r2SCAN meta-GGA predicts that β-H<sub>3</sub>RbSi has a computed direct gap E<sub>g</sub>^dir of 2.56 eV.
HSE06 hybrid DFT predicts that CaMnO<sub>12</sub>P<sub>3</sub>Ti (space group No. 9) has a computed direct gap E<sub>g</sub>^dir of 2.67 eV.
HSE06 hybrid DFT gives CuEu<sub>2</sub>KS<sub>6</sub> (space group No. 70) a computed direct gap E<sub>g</sub>^dir of 0.49 eV.
HSE06 hybrid DFT gives AgH<sub>6</sub>IrRb<sub>2</sub> (space group No. 164) a computed direct gap E<sub>g</sub>^dir of 4.01 eV, a computed band gap including spin-orbit coupling of 3.95 eV and a computed E<sub>g</sub>^dir (with SOC) of 3.99 eV.
HSE06 hybrid DFT predicts that MoO<sub>5</sub>S (space group No. 2) has a computed direct gap E<sub>g</sub>^dir of 1.80 eV.
HSE06 hybrid DFT predicts that F<sub>6</sub>InSbZn (space group No. 143) has a computed direct gap E<sub>g</sub>^dir of 3.74 eV, a computed band gap including spin-orbit coupling of 3.46 eV and a computed E<sub>g</sub>^dir (with SOC) of 3.62 eV.
HSE06 hybrid DFT gives YMnF5 (space group C2/c) a computed direct gap E<sub>g</sub>^dir of 5.57 eV.
HSE06 hybrid DFT gives HoInTe<sub>2</sub> (space group No. 166) (remark: 4f levels left out) a computed direct gap E<sub>g</sub>^dir of 1.31 eV.
HSE06 hybrid DFT predicts that Cu2O3 (space group Ia-3) has a computed direct gap E<sub>g</sub>^dir of 0.95 eV.
HSE06 hybrid DFT predicts that Bi<sub>2</sub>CaO<sub>6</sub>Te (space group No. 146) has a computed direct gap E<sub>g</sub>^dir of 3.93 eV, a computed band gap including spin-orbit coupling of 2.73 eV and a computed E<sub>g</sub>^dir (with SOC) of 3.23 eV.
HSE06 hybrid DFT gives CuF<sub>6</sub>Fr<sub>2</sub>Tl (space group No. 225) a computed direct gap E<sub>g</sub>^dir of 2.03 eV and a computed band gap including spin-orbit coupling of 2.00 eV.
HSE06 hybrid DFT predicts that C<sub>13</sub>H<sub>16</sub>ClNOS (space group No. 2) has a computed direct gap E<sub>g</sub>^dir of 4.45 eV and a computed band gap including spin-orbit coupling of 4.45 eV.
HSE06 hybrid DFT gives Br<sub>6</sub>Mg<sub>2</sub>Ni (space group No. 12) a computed direct gap E<sub>g</sub>^dir of 3.71 eV.
HSE06 hybrid DFT predicts that As<sub>2</sub>Ga<sub>2</sub>K<sub>2</sub>O<sub>7</sub> (space group No. 44) has a computed direct gap E<sub>g</sub>^dir of 4.91 eV and a computed band gap including spin-orbit coupling of 4.76 eV.
HSE06 hybrid DFT predicts that tetragonal PtS has a computed direct gap E<sub>g</sub>^dir of 1.76 eV, a computed band gap including spin-orbit coupling of 1.48 eV and a computed E<sub>g</sub>^dir (with SOC) of 1.66 eV. As measured, it has an optical gap of 1.4 eV (at an unstated temperature, by diffuse reflectance) and a band gap of 0.64 eV (thermal gap).
HSE06 hybrid DFT predicts that Cu2GdCeO2Te2 (space group #99) has a computed direct gap E<sub>g</sub>^dir of 2.32 eV.
r2SCAN+rVV10 gives C8H8Br2 (space group P21/c) a computed direct gap E<sub>g</sub>^dir of 3.85 eV.
HSE06 hybrid DFT predicts that CsFeP<sub>2</sub>S<sub>7</sub> (space group No. 5) has a computed direct gap E<sub>g</sub>^dir of 2.18 eV.
HSE06 hybrid DFT gives CuO<sub>8</sub>S<sub>2</sub>Zn (space group No. 14) a computed direct gap E<sub>g</sub>^dir of 3.92 eV.
HSE06 hybrid DFT predicts that HgO<sub>6</sub>Se<sub>2</sub>Sr (space group No. 148) has a computed direct gap E<sub>g</sub>^dir of 3.82 eV, a computed band gap including spin-orbit coupling of 3.59 eV and a computed E<sub>g</sub>^dir (with SOC) of 3.82 eV.
GW (G0W0@r2SCAN) predicts that wurtsalt N<sub>2</sub>ZnZr has a computed direct gap E<sub>g</sub>^dir of 3.84 eV, a QP weight at the VBM of 0.77, a Z factor at the conduction band edge of 0.79, a computed band gap including spin-orbit coupling of 3.13 eV and a computed E<sub>g</sub>^dir (with SOC) of 3.84 eV.
HSE06 hybrid DFT predicts that C<sub>15</sub>H<sub>10</sub>ClFO<sub>2</sub>S (space group No. 2) has a computed direct gap E<sub>g</sub>^dir of 3.36 eV and a computed band gap including spin-orbit coupling of 3.36 eV.
r2SCAN+U gives BaCrCsF<sub>6</sub> (space group No. 74) a computed direct gap E<sub>g</sub>^dir of 2.94 eV.
HSE06 hybrid DFT gives La4CoO8 (space group C2/c) a computed direct gap E<sub>g</sub>^dir of 2.72 eV.
HSE06 hybrid DFT gives Sn<sub>2</sub>SrTe<sub>3</sub> (space group No. 164) a computed direct gap E<sub>g</sub>^dir of 1.03 eV, a computed band gap including spin-orbit coupling of 0.84 eV and a computed E<sub>g</sub>^dir (with SOC) of 0.84 eV.
HSE06 hybrid DFT gives CaSn(BO3)2 (space group R-3) a computed direct gap E<sub>g</sub>^dir of 6.24 eV, a computed band gap including spin-orbit coupling of 5.88 eV and a computed E<sub>g</sub>^dir (with SOC) of 6.24 eV.
HSE06 hybrid DFT predicts that Cr<sub>2</sub>K<sub>3</sub>S<sub>6</sub>Sc (space group No. 12) has a computed direct gap E<sub>g</sub>^dir of 2.82 eV.
HSE06 hybrid DFT gives Li<sub>2</sub>P<sub>2</sub>Ra (space group No. 139) a computed direct gap E<sub>g</sub>^dir of 0.97 eV, a computed band gap including spin-orbit coupling of 0.91 eV and a computed E<sub>g</sub>^dir (with SOC) of 0.95 eV.
HSE06 hybrid DFT gives AgC<sub>2</sub>Na<sub>2</sub>O<sub>6</sub> (space group No. 14) a computed direct gap E<sub>g</sub>^dir of 1.92 eV.
r2SCAN+rVV10 gives C<sub>7</sub>H<sub>6</sub>S<sub>4</sub> (space group No. 14) a computed direct gap E<sub>g</sub>^dir of 2.06 eV.
HSE06 hybrid DFT gives Ag<sub>2</sub>FeO<sub>4</sub>Sc (space group No. 164) a computed direct gap E<sub>g</sub>^dir of 2.78 eV.
HSE06 hybrid DFT gives KTl3Cr2O8 (space group P-3m1) a computed direct gap E<sub>g</sub>^dir of 3.48 eV, a computed band gap including spin-orbit coupling of 3.20 eV and a computed E<sub>g</sub>^dir (with SOC) of 3.36 eV.